Calculated properties

calcium indium oxide CaIn2O4 (R-3m) / r2SCAN meta-GGA / calculated band gap: 1.18 eV [experiment: CaIn2O4 (orthorhombic, Pnma): band gap 3.88 eV (powder, diffuse reflectance)]